| Crystal | Space group | Case | Functional | Remark | Result | lab value |
|---|---|---|---|---|---|---|
| Co6NbW | P-6m2 | - | DFT (PBEsol) | - | mass per unit volume 11.59 g/cm3; mean nearest-neighbor separation 2.452 Å; lattice parameter a 5.066 Å; lattice parameter c 4.062 Å; avg. NN distance at the W site (12 neighbors) 2.533 Å | - |
| ordered In0.375Al0.625N | Pm | - | DFT (PBEsol) | - | mass per unit volume 5.027 g/cm3; mean nearest-neighbor separation 1.937 Å; lattice parameter a 5.677 Å; b 3.255 Å; lattice parameter c 10.57 Å; lattice parameter β (conventional cell) 90.03 degrees | - |
| cubic NbSrO3 | - | - | DFT (PBEsol) | - | mass per unit volume 5.874 g/cm3; mean nearest-neighbor separation 2.172 Å; lattice parameter a 4.013 Å; avg. NN distance at the Nb site (6 neighbors) 2.006 Å | a = 4.02 Å (cubic perovskite) |
| LiTaS2 | P6_3/mmc | - | DFT (PBE) | - | mass per unit volume 5.556 g/cm3; mean nearest-neighbor separation 2.317 Å; lattice parameter a 3.378 Å; lattice parameter c 15.25 Å; avg. NN distance at the Li site (2 neighbors) 2.259 Å | - |
| Nb2Sr3O8 | R-3m | - | DFT (PBEsol) | - | mass per unit volume 4.781 g/cm3; mean nearest-neighbor separation 1.980 Å; lattice parameter a 5.896 Å; lattice parameter c 19.96 Å; avg. NN distance at the Nb site (4 neighbors) 1.844 Å | - |
| SnCSi | P3m1 | - | DFT (PBEsol) | - | mass per unit volume 5.107 g/cm3; mean nearest-neighbor separation 2.110 Å; lattice parameter a 3.640 Å; lattice parameter c 8.999 Å; avg. NN distance at the C site (4 neighbors) 2.175 Å | - |
| HgMgHF3 | Cmcm | - | DFT (PBEsol) | - | mass per unit volume 5.898 g/cm3; mean nearest-neighbor separation 1.838 Å; lattice parameter a 7.160 Å; b 6.186 Å; lattice parameter c 7.193 Å; Hg-site bond distance averaged over the first neighbor shell 1.649 Å | - |
| Mn2CoFe | Fm-3m | - | DFT (PBEsol) | - | mass per unit volume 8.599 g/cm3; mean nearest-neighbor separation 2.415 Å; lattice parameter a 5.578 Å; avg. NN distance at the Mn site (8 neighbors) 2.415 Å | - |
| Ga3AlP2Sb2 | Pmm2 | - | DFT (PBE) | - | mass per unit volume 4.464 g/cm3; mean nearest-neighbor separation 2.494 Å; lattice parameter a 4.137 Å; b 4.141 Å; lattice parameter c 11.76 Å; avg. NN distance at the P site (4 neighbors) 2.450 Å | - |
| TaW5 | Cmmm | - | DFT (PBE) | - | mass per unit volume 18.56 g/cm3; mean nearest-neighbor separation 2.755 Å; lattice parameter a 3.202 Å; b 13.59 Å; lattice parameter c 4.526 Å; avg. NN distance at the Ta site (8 neighbors) 2.786 Å | - |
| zincblende HgSe | F-43m | - | r2SCAN meta-GGA | - | mass per unit volume 7.852 g/cm3; mean nearest-neighbor separation 2.678 Å; lattice parameter a 6.184 Å; avg. NN distance at the Se site (4 neighbors) 2.678 Å | density = 8.25 g/cm³ (300 K), a = 6.07 Å (zinc blende, 300 K) |
| ReSSe | P6_3mc | - | PBE+D3(BJ) | - | mass per unit volume 9.213 g/cm3; mean nearest-neighbor separation 2.438 Å; lattice parameter a 3.131 Å; lattice parameter c 12.62 Å; avg. NN distance at the Re site (6 neighbors) 2.474 Å | - |
| Zr4SSeTe6 | Pm | - | rev-vdW-DF2 | - | mass per unit volume 6.123 g/cm3; mean nearest-neighbor separation 2.770 Å; lattice parameter a 6.618 Å; b 3.834 Å; lattice parameter c 13.27 Å; lattice parameter β (conventional cell) 90.17 degrees | - |
| melilite-type CdBa2Ge2O7 | - | - | r2SCAN meta-GGA | - | mass per unit volume 5.133 g/cm3; mean nearest-neighbor separation 1.951 Å; lattice parameter a 8.674 Å; lattice parameter c 5.540 Å; avg. NN distance at the Cd site (4 neighbors) 2.173 Å | - |
| Cd3Li | Pm-3m | - | DFT (PBEsol) | - | mass per unit volume 7.398 g/cm3; mean nearest-neighbor separation 3.012 Å; lattice parameter a 4.259 Å; avg. NN distance at the Li site (12 neighbors) 3.012 Å | - |
| SnPbOCl2 | Pmmn | - | DFT (PBEsol) | - | mass per unit volume 6.121 g/cm3; mean nearest-neighbor separation 2.485 Å; lattice parameter a 8.945 Å; b 8.958 Å; lattice parameter c 5.591 Å; avg. NN distance at the Cl site (4 neighbors) 3.047 Å | - |
| Al2TaTi | P3m1 | - | DFT (PBE) | - | mass per unit volume 6.842 g/cm3; mean nearest-neighbor separation 2.834 Å; lattice parameter a 2.940 Å; lattice parameter c 27.50 Å; avg. NN distance at the Ta site (12 neighbors) 2.911 Å | - |
| AlB2N2P | Cm | - | DFT (PBEsol) | - | mass per unit volume 2.310 g/cm3; mean nearest-neighbor separation 1.542 Å; lattice parameter a 14.70 Å; b 2.909 Å; lattice parameter c 9.034 Å; lattice parameter β (conventional cell) 126.8 degrees | - |
| VNaO2 | R-3m | - | DFT (PBEsol) | not the ground state | mass per unit volume 4.309 g/cm3; mean nearest-neighbor separation 2.107 Å; lattice parameter a 2.956 Å; lattice parameter c 16.18 Å; avg. NN distance at the O site (3 neighbors) 2.029 Å | a = 2.996, c = 16.1 Å (powder, 100 K, diffraction) |
| SnO2 | C222_1 | - | DFT (PBEsol) | - | mass per unit volume 3.710 g/cm3; mean nearest-neighbor separation 1.937 Å; lattice parameter a 5.674 Å; b 9.810 Å; lattice parameter c 9.694 Å; avg. NN distance at the Sn site (4 neighbors) 1.946 Å | SnO2 (phase not stated): density = 6.95 g/cm³ (tetragonal) |
| MoVSe2Te2 | P3m1 | - | rev-vdW-DF2 | - | mass per unit volume 6.851 g/cm3; mean nearest-neighbor separation 2.585 Å; lattice parameter a 3.435 Å; lattice parameter c 13.28 Å; avg. NN distance at the V site (6 neighbors) 2.595 Å | - |
| TaVO5 | Pm | - | DFT-LDA | doubtful | mass per unit volume 6.212 g/cm3; mean nearest-neighbor separation 1.814 Å; lattice parameter β (conventional cell) 100.4 degrees | - |
| Ni2RhFe | F-43m | - | DFT (PBEsol) | - | mass per unit volume 9.779 g/cm3; mean nearest-neighbor separation 2.479 Å; lattice parameter a 5.724 Å; avg. NN distance at the Rh site (8 neighbors) 2.479 Å | - |
| AlGa2In3P6 | P3m1 | - | DFT (PBEsol) | - | mass per unit volume 4.245 g/cm3; mean nearest-neighbor separation 2.416 Å; lattice parameter a 3.989 Å; lattice parameter c 19.77 Å; avg. NN distance at the P site (4 neighbors) 2.454 Å | - |
| CuBr | I4_1/amd | - | PBE+D3(BJ) | - | mass per unit volume 5.002 g/cm3; mean nearest-neighbor separation 2.264 Å; lattice parameter a 6.350 Å; lattice parameter c 9.448 Å; avg. NN distance at the Cu site (2 neighbors) 2.264 Å | CuBr (γ, F-43m): density = 5.26 g/cm³ (X-ray density) |
| Heusler InMgNi2 | Fm-3m | - | DFT (PBE) | - | mass per unit volume 7.176 g/cm3; mean nearest-neighbor separation 2.681 Å; lattice parameter a 6.192 Å; avg. NN distance at the Mg site (8 neighbors) 2.681 Å | a = 6.167 Å (Cu2MnAl type) |
| Al8NAs4Sb3 | P3m1 | - | DFT (PBEsol) | - | mass per unit volume 3.954 g/cm3; mean nearest-neighbor separation 2.411 Å; lattice parameter a 4.035 Å; lattice parameter c 26.65 Å; Al-site bond distance averaged over the first neighbor shell 2.476 Å | - |
| IrMoSe4 | P2/m | - | rVV10 | - | mass per unit volume 7.689 g/cm3; mean nearest-neighbor separation 2.558 Å; lattice parameter a 5.675 Å; b 3.630 Å; lattice parameter c 6.332 Å; lattice parameter β (conventional cell) 90.03 degrees | - |
| V2HfC3 | C2/m | - | DFT (PBE) | - | mass per unit volume 8.541 g/cm3; mean nearest-neighbor separation 2.128 Å; lattice parameter a 5.325 Å; b 9.221 Å; lattice parameter c 5.316 Å; lattice parameter β (conventional cell) 109.5 degrees | - |
| Ni5Co6Mn | P3m1 | - | DFT (PBE) | - | mass per unit volume 8.935 g/cm3; mean nearest-neighbor separation 2.460 Å; lattice parameter a 2.491 Å; lattice parameter c 24.28 Å; avg. NN distance at the Mn site (12 neighbors) 2.477 Å | - |
| PbCa3 | Pm-3m | +1% biaxial strain parallel to (110) | r2SCAN meta-GGA | - | mass per unit volume 4.157 g/cm3; mean nearest-neighbor separation 3.559 Å; minimum first-shell coordination distance d_min of Ca 3.559 Å; maximum first-shell Ca–neighbour separation r_max 3.604 Å; ε_zz (z normal to the (110) plane) -0.258 % | - |
| Cd2MgTe3 | I-4m2 | - | DFT (PBE) | - | mass per unit volume 4.946 g/cm3; mean nearest-neighbor separation 2.835 Å; lattice parameter a 4.653 Å; lattice parameter c 19.60 Å; avg. NN distance at the Mg site (4 neighbors) 2.817 Å | - |